Simulation summary

BiCd2GaO6 (space group #146) by TPSSh → computed direct band gap 0.870 eV
Se8Sn3Ti, two-dimensional (2D) nanosheet, uniaxial strain ε_yy = +1.5%, y in-plane and ⊥ shortest lattice vector by GGA-PBEsol → E_vac − E_F 5.74 eV
HfSe6Ti2 (space group #12) by optPBE-vdW → average volume per atom 24.1 Å³ per atom
Ir2La9Sn3 (space group #164) by r²SCAN → computed energy gap 0.00 eV
CGeSi4 (space group #44), +1.6% [010] uniaxial strain by r²SCAN → longest center-to-vertex distance in the Si coordination polyhedron 2.412 angstrom, average lateral strain -0.345 %
Ge6SSe3Te2 (space group #156), (0001) plane strained biaxially by +1% by HSE → computed direct band gap 0.896 eV, reciprocal of the direction-averaged inverse hole effective mass 0.423 m_0, energy relative to the unstrained structure 1.382 meV atom⁻¹, avg. in-plane stress (+ = tension) 0.976 GPa
AlInSe2 (space group #123) by GGA-PBEsol → compression modulus 63 GPa
NiP3Si2 (space group #9) by GGA-PBEsol → average volume per atom 17.1 Å³ per atom
In2AlP2As (space group P3m1), -1.6% biaxial strain in the (0001) plane by GFN1-xTB (tight binding) → average volume per atom 24.3 Å³ per atom
Al5Ge4InRh2Y6 (space group #38) by MS-B86bl → near-Fermi-level density of states (DOS, window half-width ≈ 0.4 eV) 0.304 states/eV per atom
BaO8Sr3 (space group #25), +3.38% shear deformation between [001] and [100] by TASK → median energy of optical excitations 11.72 eV
lanthanum ferrite (space group #74) by HSE → magnetic moment 0.00 μ_B/atom [expt.: LaFeO3 (orthorhombic perovskite, Pnma): saturation moment per atom = 0.0088 μB (single crystal, in a saturating field, weak ferromagnetic moment of canted antiferromagnet, bulk)]
As4O7Se (space group #2) by MACE-MPA-0+D3(BJ) (machine-learned potential) → average volume per atom 17.0 Å³ per atom
α-V2O5 (space group Pmmn) by MS-PBEl → electron effective mass 2.80 m_0
K2NiF4-type dicalcium silicate (space group #139) by TM → computed direct band gap 5.091 eV
Zn4S2SeTe (space group Aem2) by r²SCAN → average volume per atom 22.4 Å³ per atom
Ag3CuS2 (space group #88), (001) plane strained biaxially by -0.8% by r²SCAN (remark: doubtful) → reciprocal of the direction-averaged inverse hole effective mass 0.706 m_0
C3H3BrN2O3 (space group P21/m) by rVV10 → average volume per atom 11.7 Å³ per atom
Ag2B2SSe3 (space group #1), P1 configuration, 42% heteroatomic pairs by HSE → average volume per atom 18.2 Å³ per atom
B7AlAs2Sb6 (space group Pm) by PET-MAD-S 1.6 (machine-learned potential) (remark: without LO-TO splitting) → highest Γ-point phonon frequency 658 cm-1
FeHf2Si2 (space group #71) by r²SCAN → average volume per atom 15.3 Å³ per atom
C10H6Br2AgI4N2 (space group #2), fixed C10H6Br2CuI4N2 cell by HSE06+D3(BJ) (remark: doubtful: a missing or small moment may come from starting with too little spin, or none) → computed energy gap 0.00 eV
CoPt3 (space group #221), -1% [001] uniaxial strain by WC → magnetic moment 0.68 μ_B/atom [expt.: unstrained Co0.25Pt0.75 (Pm-3m): saturation moment per atom = 0.7 μB]
Ga4Sb2SnTe (space group #42), (001) plane strained biaxially by +0.8% by MACE-MPA-0 (machine-learned potential) → energy relative to the unstrained structure 0.636 meV atom⁻¹, avg. in-plane stress (+ = tension) 0.419 GPa